First-principles data

formula  symmetry  system  theory  remark  result  measured
Fe2NiO3  -  (001) film, about 13 Å thick, with Co for the outermost Fe  PBE  doubtful  work function 3.7 eV  -
epsilon-FeSi  P213  neutral Si-on-Fe antisite, 32-atom cell  r²SCAN+rVV10  doubtful: the moment doesn't fit the electron count, so bands are partly filled on this k-mesh  net spin moment of the cell 9.848 μB; largest spin moment on one atom 1.269 μB  -
Ge4Si3C  #8  -  PBEsol  -  theoretical band gap 0.0 eV  -
(110)-oriented B2 CoFe surface  #221  d_slab = 10.0 Å  PET-OMat-S (machine-learned potential)  -  surface energy 2.3 J/m²  -
Co2HfSi2  I4/mmm  (100) surface, 5.6 Å film  optB86b-vdW  -  work function 4.7 eV  -
thortveitite-type In2Si2O7  -  -  PW91  -  volume 12 Å³ per atom  volume = 11.89 Å³/atom (300 K, diffraction)
(11-20)-oriented Cd2HgS2Se surface  #156  d_slab = 4.3 Å  HSE06@PBE  -  theoretical band gap 2.5 eV  -
LiMnAs  #129  substitutional Sn on the As site (Sn_As), 25% Sn-doped  PBEsol  not the ground state  lattice constant a 3.962 Å; lattice constant c 6.244 Å; mean distance from the doped site to its 8 nearest neighbours 2.662 Å; change in volume per atom 9.194 %  -
half-Heusler TiPtGe  F-43m  -  HSE06  -  theoretical band gap 1.7 eV  -
(010)-oriented TaAl surface  #65  d_slab = 14.8 Å  PET-OMat-S (machine-learned potential)  -  surface energy 1.9 J/m²  -
Mg2TiGeO6  #146  substitutional In on the Ti site (In_Ti), 1 of 4 replaced  PBEsol  -  net spin moment of the cell 0.998 μB; largest spin moment on one atom 0.101 μB  -
Cd3ZnS4  Cm  -  r2SCAN  -  lattice constant a 15.06 Å; lattice constant b 4.059 Å; lattice constant c 7.066 Å; density 4.612 g/cm³; mean distance to the nearest neighbour 2.441 Å; mean distance from Zn to its 4 nearest neighbours 2.381 Å  -
ordered Hf0.5Zr0.5S1.5Te0.5  #156  -  r²SCAN+rVV10  -  density of states within about 0.4 eV of the Fermi level 0.172 states/eV per atom  -
(001)-oriented rock-salt PbS surface  -  d_slab = 8.9 Å  PBEsol  -  mean distance to the nearest neighbour 2.851 Å; distance between the film's outermost nuclei 5.725 Å; shortest distance between two atoms 2.839 Å  -
AuLi3  #225  substitutional Ag on the Au site (Ag_Au), 1 of 8 replaced  PBE  -  density of states within about 0.4 eV of the Fermi level 0.341 states/eV per atom  -
WTe2  Pmn21  sheet, 1 layer  SevenNet-l3i5 (machine-learned potential)  doubtful: it includes the strain energy of another functional's geometry  formation energy -0.1 eV per atom  -
NbS2  -  neutral vacancy on the Nb sublattice (V_Nb) in a sheet, 36-site supercell, μ_S at the S-rich limit  r²SCAN+SOC  doubtful: it includes the strain energy of another functional's geometry  formation energy 2.5 eV  -
Ba2ZrSnO6  #87  neutral interstitial Ba (Ba_i), 30-atom supercell, referenced to the pure elements  PBE  doubtful  formation energy 9.7 eV  -
Ba2AlTaO6  P4/mmm  neutral Ta vacancy, 40-atom cell  HSE06  -  theoretical widest gap near the Fermi level 3.377 eV; theoretical gap between filled and empty levels 0.000 eV; net spin moment of the cell 5 μB; largest spin moment on one atom 0.607 μB  -
ordered CaSn0.5Ge0.5  -  (010)-oriented film, slab thickness of about 9 Å, indexed in the ordered cell, Ca atoms nearest the surface replaced with Ba  PBEsol  -  mean distance to the nearest neighbour 2.887 Å; height between the outermost atoms 8.141 Å; distance from a replaced site to the nearest atom of the rest of the film 3.086 Å  -
ordered W0.5Mo0.5S1.5Se0.5  #6  two-dimensional structure, 2-layer stack  PBE+D3(BJ)  -  hole mass (harmonic mean over directions) 1.126 m_e  -
(110)-oriented GaSb surface  -  d_slab = 8.8 Å  HSE06  -  theoretical band gap 1.1 eV  bulk GaSb (F-43m): band gap = 0.73 eV (298 K)
BeSiCTe  R3m  sheet, 2 layers  PBE+D3(BJ)  doubtful  work function 4.9 eV  -
(10-11)-oriented OsPt4 surface  #166  d_slab = 7.1 Å  PBEsol  -  density of states within about 0.2 eV of the Fermi level 1.329 states/eV per atom  -
Hg2ZnTe3  #5  neutral vacancy on the Zn sublattice (V_Zn), 24-atom supercell  PBEsol  -  mean outward shift of the defect site's first shell of neighbours -0.091 Å; largest shift of a host atom 0.530 Å  -
sphalerite-type CdSe  -  -  PBEsol  -  volume 28 Å³ per atom  CdSe (P63mc): volume = 28.05 Å³/atom (diffraction)
(0001)-oriented CaMg2Sb2 surface  #164  d_slab = 22.4 Å  PET-MAD-S 1.6 (machine-learned potential)  -  surface energy 0.6 J/m²  -
Al3NPAs  P3m1  (11-20) surface, 7.3 Å film  WC  -  ionization energy 5.2 eV  -
LaFe4Sb12  #204  -  r2SCAN  doubtful  density of states within about 0.4 eV of the Fermi level 0.272 states/eV per atom; spin polarisation near the Fermi level -75.32 %  -
(001)-oriented β-NaBH4 surface  #137  d_slab = 14.5 Å  HSE06  -  theoretical band gap 6.9 eV  -
(110)-oriented HfPdAl surface  #216  d_slab = 6.5 Å  PBEsol  -  work function 4.0 eV  -
(010)-oriented Rh2O3(II)-type In2O3 surface  -  d_slab = 8.4 Å  PBEsol  -  ionization energy 6.2 eV  In2O3 (Ia-3): ionisation energy = 8.15 eV